DFT results

CrCuS4Sn(011) slab (space group Imma)
functional: DFT (r2SCAN)
surface energy: 0.5 J/m²

Bi4S3Te3 (space group R3m)
functional: r²SCAN+D4
remark: without spin-orbit coupling
computed band gap: 0.6 eV
measured: Bi2Te1.5S1.5 (alloy, R-3m): band gap = 0.2 eV (ARPES at 10-80 K)

CdGaGd (space group P-62m)
functional: Meep, on r²SCAN
wire-grid extinction ratio at 248 nm: 22.6 dB
wire-grid transmittance at 248 nm: 46 %

Ga11NbO28Pr6 (space group C2)
functional: r²SCAN with the gap of HSE06, with independent particles
film's extinction coefficient k at 193 nm: 0.36
film's refractive index n at 193 nm: 2.26